Q: What does r²SCAN give for the (112) surface of Zn8Be8Ge15WN32 in P-4?
A: The surface energy is 2.04 J/m2.

Experimentally, AgInS2 (R-3m) has a volume of 19.76 Å³/atom (diffraction).
Q: What does r²SCAN give for silver indium disulfide (AgInS2) in R-3m?
A: The volume is 19.9 Å³/atom.

Q: What does r²SCAN give for Zr3CN2 in P-3m1?
A: The volume is 12.4 Å³/atom.

Task: estimate the r²SCAN+rVV10 result for CdBaSiSe4 in Ama2.
Answer: magnetic moment 0.00 μB/atom

Q: What does r²SCAN+rVV10 give for monoclinic InVO4 in C2/m?
A: The shear modulus is 39 GPa and the Young's modulus is 107 GPa.

Q: What does r²SCAN give for rubidium metatitanate (Rb2TiO3) in P-1?
A: The density is 3.66 g/cm³, the energy above competing phases is 52 meV/atom and the cohesive energy is 5.02 eV/atom.

Task: estimate the HSE result for TiHf3Li8N8 in P3m1.
Answer: calculated band gap 2.41 eV

Task: estimate the r²SCAN result for Pb4Al2TaZr7MgN4 in Pm.
Answer: magnetic moment 0.00 μB/atom

Q: What does r²SCAN give for Pt6Er9Nd5 in Cm (remark: 4f moments left out)?
A: The largest atomic moment is 0.14 μB, the magnetisation is 0.10 T, the size of the spin polarisation at Fermi level is 18 % and the lead of parallel spins over the best other order is 11 meV per magnetic atom.

Task: estimate the r²SCAN+rVV10 result for the (01-16) surface plane of MoB2S4 in P3m1 (remark: may be polar).
Answer: surface energy 0.88 J/m2

Q: What does PET-MAD, by classical dynamics give for ReRuAlSi2 in I4mm (temperature: 1200)?
A: The mean linear thermal expansion from 300 K to 1200 K in dynamics under a universal potential is 8.3 10⁻⁶/K.

Task: estimate the optB86b-vdW result for CuNdO2 in R-3m.
Answer: formation energy -2.36 eV/atom

Q: What does r²SCAN give for Ti2ScGeN2 in R-3m?
A: The bulk modulus is 191 GPa.

In the lab, CdSe (wurtzite, P63mc) shows a bulk modulus of 53 GPa.
Task: estimate the r²SCAN+rVV10 result for zinc-blende cadmium(II) selenide.
Answer: bulk modulus 54 GPa

Q: What does a hydrogen-like model (on r²SCAN+rVV10's band mass) give for H_i in Cd3Pm2F12 in P-3 (remark: a hydrogen-like estimate; 4f levels left out)?
A: The interstitial hydrogen's donor level below the conduction-band bottom, by HSE06 is 0.10 eV and the defect's deepest level by HSE06, from the nearer band edge is 0.10 eV.

Q: What does r²SCAN, with faces that a learned potential relaxed and DFT didn't give for molybdenum(IV) oxide (MoO2) in I4/m?
A: The formation energy of a 5 nm particle, from slabs that a learned potential relaxed and DFT didn't is -1.891 eV per atom.